compound, space group, theory, result, measured
InNi2Mg3La2, Cm, r2SCAN meta-GGA, volume per atom 22.2 Å^3/atom, -
ordered Hf1.5Zr0.5Zn, P4/mmm, r2SCAN meta-GGA, mean Bader atomic volume of hafnium 19.6 Å3; mean Bader atomic volume of zirconium 19.3 Å3; mean Bader atomic volume of zinc 19.4 Å3, -
K2Co(SeO4)2·6H2O, P21/c, r2SCAN+U, volume per atom 11.1 Å^3/atom, -
PdNi5Fe6, Cmmm, r2SCAN meta-GGA, shear modulus 78.0 GPa; elastic modulus 206 GPa; negative ratio of transverse to axial strain 0.32; ρ_calc 8.78 g/cm³; modulus of hydrostatic compression 192 GPa; Ranganathan–Ostoja-Starzewski anisotropy index 2.0, -
ZnNiTi, P-62m, r2SCAN meta-GGA, electric field gradient (EFG) Vzz at titanium nuclei -0.96 ×10²¹ V/m²; quadrupole asymmetry parameter for titanium 0.98; Ti quadrupolar coupling magnitude 5.75 MHz; highest nuclear quadrupole resonance frequency of titanium 1.10 MHz; electric field gradient (EFG) Vzz at zinc nuclei 3.06 ×10²¹ V/m²; quadrupole asymmetry parameter for zinc 0.20, -
ScAgFr2Br6, Fm-3m, r2SCAN+rVV10 shifted to the HSE06 gap, photon energy hν at the 10 per micron onset of direct absorption 4.38 eV; direct contribution to the absorption coefficient at 589 nm 0.00 per μm; ideal solar cell efficiency for a 0.5 μm thick absorber with direct absorption only 0.0 %, -
C16H14Cu2I2S2, P-1, r2SCAN+rVV10, mean Bader atomic volume of copper 14.7 Å3; mean Bader atomic volume of carbon 11.3 Å3; mean Bader atomic volume of hydrogen 6.5 Å3; mean Bader atomic volume of sulfur 21.5 Å3; mean Bader atomic volume of iodine 43.4 Å3, -
ZnLaCa2, P4mm, r2SCAN meta-GGA, ωp 1.73 eV; Fermi velocity vF (rms) 2.51 ×10⁵ m/s; product of resistivity and mean free path 45.1 ×10⁻¹⁶ Ω m²; lowest plasma frequency ωp 0.52 eV; maximum plasma frequency 2.08 eV; ρλ along the most favorable axis 31.6 ×10⁻¹⁶ Ω m², -
CuP2O6, C2/c, r2SCAN+U, volume per atom 14.4 Å^3/atom, -
L12 TiZn3, Pm-3m, r2SCAN meta-GGA, volume per atom 14.6 Å^3/atom, volume = 15.20 Å³/atom (diffraction)
Ra2YRuO6, Fm-3m, r2SCAN meta-GGA, Bader partial charge averaged over Ra sites 1.61 e; Bader partial charge averaged over Y sites 2.19 e; Bader partial charge averaged over Ru sites 2.12 e; Bader partial charge averaged over O sites -1.26 e, -
K5Ti2F12, P1, HSE06 hybrid DFT, calculated E_gap 1.27 eV, -